Simulation summary

Gd16Cu15BO48 (space group C2/m, No. 12); r2SCAN (remark: the magnetic order is undecided); net magnetic moment: 0.68 μB per atom
Fe4BSb2 (space group I4/mcm); r2SCAN (remark: the magnetic order is undecided); net magnetic moment: 1.39 μB per atom
LiY7Ni7TiF40 (space group P1); HSE06 (remark: the magnetic order is undecided); net magnetic moment: 0.04 μB per atom
Fe2TaAl (space group P4/mmm); r2SCAN; net magnetic moment: 0.00 μB per atom
Ta-Zn compound Ta17Zn5 (space group P2/m, No. 10); r2SCAN; net magnetic moment: 0.00 μB per atom
Sc2SeS2 (space group Immm, No. 71); r2SCAN; net magnetic moment: 0.00 μB per atom
ThNTe (space group P4/nmm, No. 129); r2SCAN; net magnetic moment: 0.00 μB per atom
Cd3(BO3)N (space group R3m, No. 160); r2SCAN; net magnetic moment: 0.00 μB per atom
La3YSi4O14 (space group P1, No. 1); r2SCAN; net magnetic moment: 0.00 μB per atom
potassium niobium nitride KNb2N3 (space group R-3m, No. 166); r2SCAN (remark: the magnetic order is undecided); net magnetic moment: 0.04 μB per atom
EuZn7Ni8(CN)32 (space group P-42m, No. 111); r2SCAN (remark: the magnetic order is undecided); net magnetic moment: 0.09 μB per atom
high-temperature monoclinic bismuth orthophosphate; r2SCAN+rVV10; net magnetic moment: 0.00 μB per atom
MgAl4O2N4H2 (space group P-3m1, No. 164); r2SCAN+rVV10; net magnetic moment: 0.00 μB per atom
lithium thorium bismuth telluride Li4Th2Bi2Te3 (space group R-3m, No. 166); r2SCAN+D4; net magnetic moment: 0.00 μB per atom
Hf2Zr5B4N4 (space group R3m); r2SCAN (remark: the magnetic order is undecided); net magnetic moment: 0.04 μB per atom
gold aluminum arsenide Au7Al16As (space group Fm-3m, No. 225); r2SCAN; net magnetic moment: 0.00 μB per atom
Mg-Ag-Ga compound Mg2Ag7Ga3 (space group P-3m1, No. 164); r2SCAN; net magnetic moment: 0.00 μB per atom
tin difluoride (SnF2) (space group Pbcn, No. 60); r2SCAN; net magnetic moment: 0.00 μB per atom
gallium monoarsenide (GaAs) (space group P31m, No. 157); r2SCAN+rVV10; net magnetic moment: 0.00 μB per atom
Ge6Ir4Te3Se3 (space group R-3, No. 148); r2SCAN+rVV10; net magnetic moment: 0.00 μB per atom
LiBeGa4SbAs4 (space group I-4, No. 82); HSEsol; net magnetic moment: 0.00 μB per atom
potassium zinc arsenide KZnAs (space group P63/mmc, No. 194); r2SCAN; net magnetic moment: 0.00 μB per atom
LaAcO2Te (space group Cmcm); HSE06; net magnetic moment: 0.00 μB per atom
Mg2Be6Te3Se5 (space group Pm); r2SCAN+rVV10; net magnetic moment: 0.00 μB per atom
potassium rhodium selenide KRhSe2 (space group R-3m, No. 166); r2SCAN+rVV10; net magnetic moment: 0.00 μB per atom
MnP-type platinum monosilicide; revTPSS; net magnetic moment: 0.00 μB per atom
Hf13Mo3N16 (space group Cmmm); r2SCAN; net magnetic moment: 0.00 μB per atom
barium ruthenium trioxide (BaRuO3) (space group P3, No. 143); r2SCAN; net magnetic moment: 0.00 μB per atom [observed: BaRuO3 (3C cubic perovskite, Pm-3m): saturation moment per atom 0.16 μB]
cadmium tin iodide CdSnI4 (space group P-3m1, No. 164); r2SCAN+rVV10; net magnetic moment: 0.00 μB per atom
Cs6Cu3MnTa2Se4S8 (space group Fddd, No. 70); r2SCAN (remark: the magnetic order is undecided); net magnetic moment: 0.00 μB per atom
TaSbO4F2 (space group Pnma, No. 62); r2SCAN+rVV10; net magnetic moment: 0.00 μB per atom
KYThTiO6 (space group P4/nmm, No. 129); r2SCAN+rVV10; net magnetic moment: 0.00 μB per atom